Simulation summary

KCoF3 (potassium cobalt fluoride) in P4/mmm, -3% uniaxial deformation along [100]
functional: AM05
average volume per atom: 13.2 Å^3/atom
observed: unstrained KCoF3 (Pm-3m): volume = 13.49 Å³/atom (diffraction)

NaAuSe in P4/nmm
functional: WC
average volume per atom: 21.1 Å^3/atom

TaNbN in P3m1
functional: DFT (PBE)
DOS within ~0.2 eV of E_F: 0.400 states/eV per atom
⟨v_F⟩: 6.230 10⁵ m/s
Drude ħω_p (rms average over x, y and z): 5.842 eV
ħω_p,ab: 5.606 eV
Drude ħω_p (c-axis component): 6.286 eV
direction-averaged ρλ: 10.24 10⁻¹⁶ Ω m²

Al2PSb in R3m, -1.6% biaxial strain in the (11-20) plane
functional: DFT (PBEsol)
a-axis lattice constant: 4.068 Å
lattice constant c: 19.92 Å
calculated density: 3.559 g/cm^3
mean NN distance: 2.426 Å
shortest Al–neighbor distance in the first coordination shell: 2.350 Å
maximum first-shell Al–neighbour separation r_max: 2.629 Å

FeCo2NiB2 in Cm
functional: PET-OMat-S (machine-learned potential)
bulk modulus B: 255 GPa

FePtNi2 in Cmmm
functional: MACE-MPA-0 (machine-learned potential)
bulk modulus B: 208 GPa

BaAgMn2F7 in Imma
functional: r2SCAN meta-GGA
maximum local spin moment: 4.620 μB

ordered KCl0.6Br0.4 in Immm
functional: optB88-vdW
computed E_g: 4.67 eV